Task: estimate the r2SCAN+rVV10 result for SrPd$_2$As$_2$ (I4/mmm, tetragonal).
Answer: crystal density 7.63 g/cc, E$_{hull}$ (compound itself excluded from the hull) -4 meV atom⁻¹, cohesion energy 4.24 eV per atom and density of states at the Fermi energy 0.36 per eV per atom

Task: estimate the r²SCAN result for Mn$_5$FeCo$_6$ (Cmmm, orthorhombic).
Answer: bulk modulus B 208 GPa

Task: estimate the HSE result for CaTeO$_3$ (P2$_1$, monoclinic).
Answer: calculated bandgap 4.14 eV

Q: What does r²SCAN give for KLiSe$_2$O$_7$ (P-1, triclinic)?
A: The E$_f$ is -1.20 eV per atom.

Task: estimate the HSE result for Rb2HfF6 (P-3m1).
Answer: calculated minimum vertical gap between the valence and conduction bands 9.55 eV

Task: estimate the the study of doping limits (r2SCAN+rVV10, against HSE06's band edges) result for K$_2$PdC$_2$ (P-3m1, trigonal).
Answer: n-type doping limit (E$_{CBM}$ − E$_F$) -0.89 eV, p-type doping limit relative to the valence band maximum 1.21 eV and larger of the doping-limit offsets E$_C$ − E$_{lim}$(n) and E$_{lim}$(p) − E$_V$ 1.21 eV

Q: What does r²SCAN give for MnFeAl (P4/nmm)?
A: The average energy of a set of vacancies is 1.22 eV.

Q: What does r2SCAN+rVV10 give for ordered Hg$_{0.2}$Cd$_{0.8}$S (R3m, rhombohedral)?
A: The E$_f$ is -0.67 eV per atom.

Q: What does MS2 give for Mg$_2$NbN$_3$ (C2/c, monoclinic)?
A: The magnetic moment is 0.00 μB/atom.

Task: estimate the HSE result for Sr$_2$SnO$_4$ (P4$_2$/ncm, tetragonal).
Answer: calculated bandgap 4.64 eV
When Sr2SnO4 (Cmce) is measured, the optical gap is 4.6 eV (roughly, at an unstated temperature, by optical absorption).

Q: What does r²SCAN give for the (130) Hf$_6$IrN$_4$ surface (Cmcm, orthorhombic)?
A: The surface energy per unit area is 1.77 J/m².

Task: estimate the r²SCAN result for the Co2PrAs2 (105) surface (I4/mmm).
Answer: surface energy per unit area 0.98 J/m²

Task: estimate the r2SCANh result for wurtzite GaN (P63mc).
Answer: calculated minimum vertical gap between the valence and conduction bands 3.13 eV, calculated band gap with SOC 3.12 eV, crystal density 6.16 g/cc and E$_{hull}$ (compound itself excluded from the hull) -668 meV atom⁻¹
Experimentally, it has a band gap of 3.4 eV (bulk), a band gap of 3.44 eV (wurtzite, 300 K) and a density of 6.1 g/cm³ (wurtzite, 300 K).

Task: estimate the r2SCAN+rVV10 result for the (110) MgAuIn surface (F-43m, cubic).
Answer: surface energy per unit area 1.02 J/m²

Q: What does r²SCAN give for Co$_{23}$Rh$_{24}$CdAs$_{24}$ (Pm, monoclinic)?
A: The bulk modulus B is 194 GPa.

Task: estimate the HSE06+D3 result for Cu$_2$ZnSiTe$_2$Se$_2$ (C2, monoclinic).
Answer: calculated bandgap 1.56 eV